Calculated properties

With PBEsol, we obtain for MgSiSe3 (R-3) a heat of formation of -0.64 eV per atom.
Calculations on rhombohedral Ta2GaGe (R3m) with PET-OMAD-S (machine-learned potential) (remark: without LO-TO splitting) yield a highest optical phonon frequency at Γ of 260 cm^-1.
Calculations on InAlCl6 (C2) with rVV10 yield an atomic volume of 24.7 Å³/atom.
With SG4, we obtain for MoPdGa (P-6m2) an atomic volume of 14.7 Å³/atom.
With PBEsol, we obtain for tetragonal Ga3P2Sb (I-4m2) (+0.8% isotropic strain within the (001) plane) (remark: without LO-TO splitting) a highest optical phonon frequency at Γ of 339 cm^-1. When Ga3P2Sb (alloy, F-43m) is measured, the highest zone-centre phonon is 335 cm⁻¹ (film, Raman scattering).
With SevenNet-0 (machine-learned potential), we obtain for Ca2Ag3La (P4/mmm) a minimum optical phonon frequency ω_min at the Γ point (imaginary modes negative) of 43.53 cm^-1.
With PBEsol, we obtain for orthorhombic Ga3AlAs2Bi2 (Pmm2) an isotropic shear modulus μ (Hill approximation) of 26.86 GPa, a Young's modulus E in the Hill approximation of 68.91 GPa, a polycrystalline Poisson's ratio ν (Hill average) of 0.283, a polycrystalline longitudinal sound velocity of 3.788 km/s, a transverse wave speed cT in a polycrystalline solid of 2.085 km/s and a Debye temperature from elastic wave velocities of 230.6 K.
Calculations on hexagonal Ba2CuZnGe2 (P-6m2) with rSCAN yield a near-Fermi-level density of states (DOS, window half-width ≈ 0.2 eV) of 0.475 states/eV per atom.
Calculations on Zr6GaSb (Pm-3) with PBEsol yield a bulk modulus B0 of 111 GPa.
Calculations on BeCd3S4 (P-43m) (+0.5% biaxial strain in the (001) plane) with MACE-MPA-0+D3(BJ) (machine-learned potential) yield an atomic volume of 21.8 Å³/atom.
Calculations on rhombohedral Au2Mg3 (R-3m) (lattice parameters set to Au2Ag3 values) with r2SCAN yield a near-Fermi-level density of states (DOS, window half-width ≈ 0.2 eV) of 0.302 states/eV per atom.
Calculations on rhombohedral Lu2CoNi3 (R-3m) with PBEsol yield a near-Fermi-level density of states (DOS, window half-width ≈ 0.2 eV) of 0.997 states/eV per atom, a spin polarization near EF of -19.53 %, an isotropic shear modulus μ (Hill approximation) of 60.58 GPa, a Young's modulus E in the Hill approximation of 160.1 GPa, a C11 of 234.8 GPa and a C12 of 109.6 GPa.
Calculations on BeZnIBr3 (P1) with HSE06+D3 yield an atomic volume of 33.0 Å³/atom.
With HISS, we obtain for MgSc2SnO6 (R3) a computed band gap Eg of 6.56 eV.
Calculations on tetragonal Zr4CuPdAs6 (I-42m) with PET-OMat-S (machine-learned potential) yield a transverse wave speed cT in a polycrystalline solid of 2.094 km/s and a Debye temperature from elastic wave velocities of 263.7 K.
Calculations on trigonal CaMg2P2 (P-3m1) with LDA yield a hole effective mass mh* harmonically averaged over directions of 0.324 m₀, an isotropic shear modulus μ (Hill approximation) of 46.29 GPa, a Young's modulus E in the Hill approximation of 112.1 GPa, a C11 of 130.0 GPa and a C12 of 43.40 GPa.
Calculations on trigonal MgZn5O6 (P-3m1) (uniaxial strain ∥ [0001]: +0.5%) with MACE-MPA-0 (machine-learned potential) yield an E(ε) − E(0) of 0.187 meV per atom and a longitudinal stress in uniaxial tension (+) or compression (−) of 1.189 GPa.
Calculations on Mo2GeSi3 (C2) with PBEsol yield a near-Fermi-level density of states (DOS, window half-width ≈ 0.2 eV) of 0.249 states/eV per atom, an isotropic shear modulus μ (Hill approximation) of 114.8 GPa, a Young's modulus E in the Hill approximation of 290.6 GPa, an intraband plasma frequency ωp (isotropic average) of 1.980 eV, a (ρλ)_avg over directions of 43.58 10⁻¹⁶ Ω m² and a polycrystalline Poisson's ratio ν (Hill average) of 0.265.
With PBEsol, we obtain for orthorhombic Hf2NbRh6Zn3 (Immm) a heat of formation of -0.71 eV per atom.
With HSE06, we obtain for orthorhombic GaAlNSb (Pmc21) a bulk modulus B0 of 93 GPa.
With B3LYP, we obtain for Ca2SnGeS4 (P2/m) a minimum optical phonon frequency ω_min at the Γ point (imaginary modes negative) of -93.64 cm^-1.
With r2SCAN, we obtain for monoclinic Hg3ZnTe4 (Pm) a minimum optical phonon frequency ω_min at the Γ point (imaginary modes negative) of 13.47 cm^-1.
Calculations on scheelite-type calcium molybdenum oxide (I41/a) (+1% equibiaxial strain in (110), other strain components zero) with PBEsol yield an E(ε) − E(0) of 1.424 meV per atom and an average of the two in-plane principal stresses (tension taken as positive) of 1.742 GPa.
With HISS, we obtain for monoclinic Na2MgZrTe4 (P2/m) an atomic volume of 29.0 Å³/atom.
Calculations on cubic MgPt6Pd (Fm-3m) with LDA yield a heat of formation of -0.34 eV per atom.
Calculations on monoclinic Sr2TlGa3P4 (Cm) with HSE06 yield a hole effective mass mh* harmonically averaged over directions of 0.131 m₀ and an E_mix (ref. SrGa2P2 and SrTl2P2, both R-3m) of 12.14 meV per atom.
With WC, we obtain for tetragonal LaInO (P4/nmm) (remark: doubtful) a near-Fermi-level density of states (DOS, window half-width ≈ 0.2 eV) of 0.486 states/eV per atom.
Calculations on cubic BeO2 (beryllium peroxide) (Pa-3) with AM05 yield an atomic volume of 6.5 Å³/atom.
With HSEsol, we obtain for hcp elemental silver (P63/mmc) (-1% isotropic strain within the (11-20) plane) an atomic volume of 16.8 Å³/atom. In experiments on unstrained Ag (P63/mmc), the volume is 17.81 Å³/atom (diffraction).
Calculations on tetragonal MgPd5Te (P4/mmm) with HSE06 yield a computed band gap Eg of 0.00 eV.
Calculations on wolframite nickel(II) tungstate (-2% isotropic strain within the (001) plane) with PBEsol+U (remark: not the ground state) yield a highest spin moment of any atom of 1.764 μB. As measured, unstrained NiWO4 (P2/c) has an ordered moment of 2.25 μB (single crystal, for Ni, single-crystal neutron diffraction).
Calculations on RbCdYBrCl5 (P1) with LAK (remark: doubtful: it includes the strain energy of another functional's geometry) yield an E_mix (ref. RbCdYBr6 and RbCdYCl6, both P312) of -1.477 meV per atom.